WC gives InAl3As4 in I-42m (remark: doubtful: it includes the strain energy of another functional's geometry) an enthalpy of formation of -0.39 eV per atom.
PET-MAD-S 1.6 (machine-learned potential) predicts that ScInSnAl in Pmmm has a volume per atom of 21.0 Å³ per atom.
DFT-r2SCAN gives Sn5S2Se2Te in R3m (-2.4% equibiaxial strain in (10-10)) (remark: doubtful: differences from other cells or methods may come from unequal k-meshes, smearings or other settings; without LO-TO splitting) a highest optical phonon frequency at Γ of 214 cm-1.
DFT-PBEsol gives Zn2InN in P63/mmc a DOS within ~0.2 eV of E_F of 0.377 states/eV per atom.
DFT-PBEsol predicts that Hg5Se2Te3 in R3m (-0.75% uniaxial strain along [1-100]) has a volume per atom of 32.1 Å³ per atom.
AM05 predicts that MgZn5S2Se2Te2 in P1 (remark: doubtful: it includes the strain energy of another functional's geometry) has a mixing energy relative to Zn3SSeTe and Mg3SSeTe in the Cm structure of 18.40 meV per atom.
LAK predicts that Mg2HfRh4In in P4/mmm has an enthalpy of formation of -0.79 eV per atom.
DFT-HSE06 predicts that TaRuN2 in Pmm2 has an enthalpy of formation of -0.32 eV per atom.
DFT-PBEsol gives SrCO3 (strontium carbonate) in R3m (+1% [1-100] uniaxial strain) a theoretical band gap of 4.39 eV.
DFT-HSE06 predicts that LiCl (lithium chloride) in P63/mmc has a volume per atom of 19.7 Å³ per atom. Measurements on LiCl (Fm-3m) find a volume of 17.00 Å³/atom (diffraction).
r²SCAN+SOC predicts that ZnCdSb2P2 in P1 has a volume per atom of 24.9 Å³ per atom.
DFT-HSE06 gives PbBe2ZnSe4 in Pm (remark: without LO-TO splitting) a highest optical phonon frequency at Γ of 493 cm-1.
DFT-PBEsol predicts that KRhTe2 in R-3m (remark: doubtful) has an ε_s of 18.9.
DFT-PBEsol predicts that Al2PSb in P-4m2 has a volume per atom of 24.5 Å³ per atom.
DFT-PBEsol predicts that In4NP2As in Cm has an enthalpy of formation of -0.07 eV per atom.
DFT-HSE06 gives Na4Br3Cl in Amm2 a volume per atom of 35.7 Å³ per atom.